## Hf2TiAl3C2 (P3m1)
PET-OMat-S (machine-learned potential) results
wavenumber of the lowest-lying optical phonon at the Brillouin zone centre (negative if imaginary): 44.83 1/cm

## HgZnSeTe (R3m)
PET-OMat-S (machine-learned potential) results
enthalpy of formation: -0.36 eV per atom

## monoclinic LuNbSe4 (No. 15), -0.5% biaxial strain in the (001) plane
PBEsol results
volume: 23.1 Å³/atom

## hexagonal BaS (No. 194)
LDA results
volume: 30.7 Å³/atom
experiment: BaS (Fm-3m): volume 32.58 Å³/atom (diffraction)

## orthorhombic Ru2V2CN3 (No. 65)
PBEsol results
mean density of states in a window of roughly ±0.2 eV centred on E_F: 0.847 states/eV per atom

## tetragonal Ag7Pd2 (No. 139)
EAM (force field) results
wavenumber of the lowest-lying optical phonon at the Brillouin zone centre (negative if imaginary): 36.21 1/cm

## Ba2RuAu (R3m)
r2SCAN results
remark: doubtful
⟨v_F⟩: 2.660 10⁵ m/s

## tetragonal SrMg2InGe (No. 107)
PBEsol results
volume: 25.0 Å³/atom

## Ni3AuSe (Pm-3m)
HSE06 results
calculated energy band gap: 0.00 eV

## tetragonal Gd4Fe3CoSi4 (No. 121)
PET-OMat-S (machine-learned potential) results
wavenumber of the lowest-lying optical phonon at the Brillouin zone centre (negative if imaginary): 82.29 1/cm

## tetragonal Ir2PtAl3 (No. 123), on the lattice of Co2PtAl3
HSE06 results
calculated energy band gap: 0.00 eV

## NiAs-type IrSn (P63/mmc)
r2SCAN results
enthalpy of formation: -0.27 eV per atom

## tetragonal MoZn (No. 139), -1% biaxial strain in the (100) plane
optPBE-vdW results
mean density of states in a window of roughly ±0.2 eV centred on E_F: 0.397 states/eV per atom

## tetragonal CeCoSi (No. 129), +1.5% uniaxial strain along [001]
PBEsol results
remark: doubtful
mean density of states in a window of roughly ±0.2 eV centred on E_F: 1.620 states/eV per atom

## monoclinic ordered MgSn0.5Ge0.5O3 (No. 12)
RPA@r2SCAN results
enthalpy of formation: -2.25 eV per atom

## monoclinic Hf3Nb4N7 (No. 12)
MACE-MPA-0 (machine-learned potential) results
bulk modulus K: 297 GPa